Ge11 Si1 (space group Cm), under biaxial strain of -1% in the (010) plane / PBEsol / average volume per atom 22 Å³/atom
HfGeSi2O8 (space group Cmm2) / PBEsol / average volume per atom 9 Å³/atom
Al6 Ga1 P7 (space group R3m) / r2SCAN / average volume per atom 21 Å³/atom
La2 Mo1 N2 O2 (space group P6̄m2), pressure: 6 GPa / PBEsol / volumetric strain -3.395 %
CsCl-type RhFe / SCAN / average volume per atom 13 Å³/atom [observed: volume = 13.41 Å³/atom (diffraction)]
Ga1 In1 Ni4 Sn2 (space group Pmmm), constrained to the Ni₄InGaAl₂ lattice / r2SCAN / average DOS within approximately ±0.2 eV of the Fermi level 0.240 states/eV per atom
demicheleite-(Br) (BiSBr) (space group Pnma) / r²SCAN+rVV10 / mh* (harmonic average over directions) 1.090 m0
BiNbO4 (space group Cmmm) / PBEsol / average volume per atom 14 Å³/atom [observed: BiNbO4 (P-1): volume = 13.55 Å³/atom (diffraction)]